Simulation summary

Crystal  Symmetry  Functional  Volume [Å³/atom]  observed
monoclinic Mg2VO3  C2/m  r2SCAN+U  10  -
trigonal arsenic  P-3m1  r2SCAN+rVV10  25  As (R-3m): volume = 21.52 Å³/atom (299 K, diffraction)
monoclinic MgNi2Mn3O8  P2/m  r2SCAN+U  11  -
Mg2MoSe3  P-1  r2SCAN+rVV10  21  -